Simulation summary

| Compound | Space group | measured | Method | Remark | Calculated energy gap [eV] |
|---|---|---|---|---|---|
| orthorhombic Mg2ZnSe2S | Cmc21 | - | DFT-HSE06 | - | 3.6 |
| cubic neodymium zirconate | Fd-3m | - | DFT-HSE06 | 4f levels left out | 5.1 |
| cubic Ca3SbP | Pm-3m | - | DFT-HSE06 | - | 1.2 |
| monoclinic CsHg2Br5 | P21/m | - | r2SCAN+rVV10 | - | 2.2 |
| triclinic Cu2InAlTeS3 | P1 | - | DFT-HSE06 | - | 1.7 |
| tetragonal magnesium fluoride | - | band gap = 12.4 eV (reflectance) | DFT-HSE06 | - | 9.5 |
| orthorhombic Rb2Pd3S4 | Fddd | - | DFT-HSE06 | - | 2.3 |
| tetragonal Mg2SnSiN4 | I-42m | - | DFT-HSE06 | - | 2.7 |